DFT results

We ran r2SCAN meta-GGA on Sc3InGaN5 [Imm2] and found that its cell volume per atom is 11.4 Å³ per atom.
We ran r2SCAN meta-GGA on NiReS4 [Cmmm] and found that its cell volume per atom is 17.0 Å³ per atom.
When BeO [Fm-3m] is calculated with LAK, the cell volume per atom is 6.0 Å³ per atom. In experiments on BeO (P63mc), the volume is 6.90 Å³/atom (diffraction).
We ran PET-MAD-S 1.6 (machine-learned potential) on trigonal Al2NbW3N2 [P3m1] and found that its cell volume per atom is 12.9 Å³ per atom.
We ran PET-OMat-S (machine-learned potential) on orthorhombic HgSn2PbSe4 [Imma] (ordered Imma structure with 46% unlike-atom pairs) and found that its cell volume per atom is 27.6 Å³ per atom.
We ran r2SCAN meta-GGA on monoclinic AgLi2AsSeS3 [Cm] (+2.4% (100) biaxial strain) and found that its cell volume per atom is 22.2 Å³ per atom.
We ran MACE-MPA-0 (machine-learned potential) on rhombohedral TlLaS2 [R-3m] and found that its cell volume per atom is 29.9 Å³ per atom.
When orthorhombic Ag3Ni5 [Fmmm] (-1.2% [100] uniaxial strain) is calculated with PET-OMat-S (machine-learned potential), the cell volume per atom is 13.2 Å³ per atom.
When SrBi2SnO6 [R3] is calculated with PET-OMAD-S (machine-learned potential), the cell volume per atom is 15.5 Å³ per atom.
We ran r2SCAN+rVV10 on trigonal Ga2Co2Se5 [P-3m1] and found that its cell volume per atom is 20.5 Å³ per atom.
We ran GGA-PBEsol on tetragonal HgZr4Hf [P4/mmm] and found that its cell volume per atom is 21.6 Å³ per atom.
When tetragonal Al11Ti5 [P4mm] (+3.6% [110] uniaxial strain) is calculated with EAM (force field), the cell volume per atom is 16.9 Å³ per atom.
When orthorhombic MoW3S8 [Imm2] is calculated with r2SCAN+D3(BJ), the cell volume per atom is 17.9 Å³ per atom.
When triclinic SnGe2C3Si2 [P1] (+2.4% (001) biaxial strain) is calculated with PET-OMat-S (machine-learned potential), the cell volume per atom is 15.0 Å³ per atom.
We ran SevenNet-l3i5 (machine-learned potential) on tetragonal Ag6GeSO8 [I41/amd] (-0.5% (001) biaxial strain) and found that its cell volume per atom is 14.6 Å³ per atom. In experiments on unstrained Ag6GeSO8 (I41/amd), the volume is 14.42 Å³/atom (diffraction).
When RbSO4F [P-1] is calculated with GGA-PBEsol, the cell volume per atom is 15.7 Å³ per atom.